Calculated properties

Compound & Symmetry & System & Theory & Result & observed \\
\hline
trigonal Ca$_2$Cl$_6$Se$_3$Sr$_4$ & P31m & - & r2SCAN+rVV10 & calculated least direct gap 4.20 eV & - \\
orthorhombic BLiO$_4$Si & C222$_1$ & - & r²SCAN & volume 9.4 Å³/atom & BLiO4Si (I-4): volume 9.29 Å³/atom (diffraction) \\
monoclinic Br$_6$Cd$_2$Sr & C2/m & - & r2SCAN, averaged at 300 K & mean hole mass 2.49 mₑ & - \\
rhombohedral CSn$_2$Zr$_2$ & R$\bar{3}$m & - & r²SCAN & formation energy -0.64 eV/atom & - \\
Y2IrAu2 & I4/mmm & (110) surface & r2SCAN+rVV10 & work function 3.81 eV & - \\
TlNi2Se2 & I4/mmm & (103) surface, no spin & PBE & surface energy 0.20 J/m2 & - \\
GaSe, doped with 10^17 cm⁻³ Cd, grown at 700 °C with anion share 1 & - & - & HSE06 defect energies in mass action & log10 of the holes per cm³ 15.79; log10 of the compensating charge per cm³ 13.85; supersaturation 0.188 eV & - \\
monoclinic tantalum oxydichloride (TaOCl$_2$) & C2/m & - & HSE06+D3 & formation energy -1.98 eV/atom & TaOCl2 (phase not stated): formation enthalpy -188 kcal/mol (298 K) \\
Pa3PbB & Pm-3m & (110) surface & r2SCAN+rVV10 & surface energy 1.76 J/m2 & - \\
NV⁻ defect with one back tin and two side carbon atoms in cubic SiC strained by (+2, +2, 0)% & - & - & VASP (HSE06) & zero-field splitting D 330.7 MHz; rhombic splitting E 1280 MHz; contact coupling a of ¹³C at C1 64.9 MHz & - \\
hexagonal GaPt$_2$Sn$_2$ & P6$_3$/mmc & - & r²SCAN & volume 20.4 Å³/atom & - \\
triclinic BBeCsN$_2$(100) surface & P1 & - & r2SCAN+rVV10 & surface energy 0.44 J/m2 & - \\